DFT results

According to PBE+U, orthorhombic Na2LiCrF7 (space group Ima2) has a formation energy of -2.92 eV atom⁻¹.
At the PBE level, monoclinic ordered AlP0.5As0.5 (space group Cm) (+1.6% biaxial strain in the (001) plane, other dimensions held) shows a mh* (harmonic average over directions) of 0.286 m0, an E_strain of 6.283 meV atom⁻¹ and a direction-averaged in-plane stress σip (positive for tension) of 2.780 GPa.
At the PBEsol level, TiMo2SnSe8 (space group C2/m) (-3% uniaxial strain along [001], other dimensions held) shows a mean density of states in a window of roughly ±0.4 eV centred on EF of 0.489 states/eV per atom, an E_strain of 3.922 meV atom⁻¹ and an axial stress under uniaxial loading (tensile positive) of -2.005 GPa.
According to GW (G₀W₀@PBE), hexagonal ordered Mo0.5W0.5S2 (space group P-6m2) has a computed E_gap of 1.43 eV. Experiment gives Mo0.5W0.5S2 (alloy, P63/mmc) a band gap of 1.4 eV (photoluminescence at ambient conditions).